{"compound": "La2MnSnO6", "space_group": "Fm-3m", "system": "at 10 GPa", "method": "DFT (PBE)", "volume [Å³/atom]": 12.7}
{"compound": "Hf4Ru2BN", "space_group": "P-3m1", "method": "DFT (PBEsol)", "remark": "doubtful: it includes the strain energy of another functional's geometry", "formation energy [eV/atom]": -0.74}
{"compound": "NaNdO₆Zr₂", "space_group": "Fm3̄m", "system": "under 10 GPa pressure", "method": "DFT (PBE)", "volume [Å³/atom]": 13.4}
{"compound": "FeNiPdPt", "space_group": "Pmmm", "system": "+1% [010] uniaxial strain", "method": "DFT (PBEsol)", "lattice constant a [Å]": 3.612, "lattice constant b [Å]": 3.834, "lattice constant c [Å]": 3.799, "density [g/cm³]": 13.13, "mean distance to the nearest neighbour [Å]": 2.621, "shortest distance from Pt to its first shell of neighbours [Å]": 2.621}
{"compound": "O₆RuSr₂Ta", "space_group": "P4/mmm", "method": "DFT-LDA", "density of states within about 0.2 eV of the Fermi level [states/eV per atom]": 0.362, "spin polarisation near the Fermi level [%]": -11.34, "largest spin moment on one atom [μB]": 0.551}
{"compound": "zinc-blende silver(I) iodide", "method": "DFT (PBE)", "theoretical smallest direct gap [eV]": 1.343, "measured": "band gap = 2.8 eV (zincblende)"}
{"compound": "ordered W₀.₅Mo₀.₅N", "space_group": "R3", "system": "+2.4% biaxial strain parallel to (112̄0)", "method": "DFT (PBEsol)", "lattice constant c [Å]": 17.48, "density [g/cm³]": 12.58, "mean distance to the nearest neighbour [Å]": 2.181, "shortest distance from W to its first shell of neighbours [Å]": 2.171, "longest distance from W to its first shell of neighbours [Å]": 2.198, "strain normal to the (11-20) plane [%]": -1.719}
{"compound": "niobium disulphide (NbS₂)", "space_group": "P3̄m1", "system": "in the unit cell of PtS₂", "method": "PBE+D3(BJ)", "bulk modulus [GPa]": 96, "measured": "unstrained NbS2 (phase not stated): bulk modulus = 57 GPa"}
{"compound": "rhombohedral germanium monotelluride", "method": "PET-OMAD-S (machine-learned potential)", "lowest optical phonon at the zone centre (negative if imaginary) [cm⁻¹]": 71.79}
{"compound": "LiCr3Co2O8", "space_group": "R3m", "method": "PBE+U", "formation energy [eV/atom]": -2.00}
{"compound": "CrCuSe₄Ti", "space_group": "Ima2", "method": "r2SCAN meta-GGA", "largest spin moment on one atom [μB]": 3.038}
{"compound": "FMgNZn", "space_group": "P6̄m2", "method": "PET-MAD-S 1.6+D3(BJ) (machine-learned potential)", "formation energy [eV/atom]": -1.48}
{"compound": "IrPtSi₂", "space_group": "P2₁/m", "method": "SevenNet-l3i5 (machine-learned potential)", "lowest optical phonon at the zone centre (negative if imaginary) [cm⁻¹]": 22.26}
{"compound": "carbon (C)", "system": "two-dimensional structure, uniaxially strained in-plane by +0.75%, normal to a shortest lattice vector", "method": "r2SCAN meta-GGA", "remark": "doubtful", "work function [eV]": 4.30}
{"compound": "Ga₂LiPd", "space_group": "Fm3̄m", "method": "PET-OMAD-S (machine-learned potential)", "volume [Å³/atom]": 14.1, "measured": "volume = 13.87 Å³/atom (diffraction)"}
{"compound": "yttrium orthoaluminate (YAlO₃)", "space_group": "Imma", "system": "-0.75% [100] uniaxial strain", "method": "r2SCAN meta-GGA", "volume [Å³/atom]": 10.1, "measured": "unstrained YAlO3 (P63/mmc): volume = 12.34 Å³/atom (diffraction)"}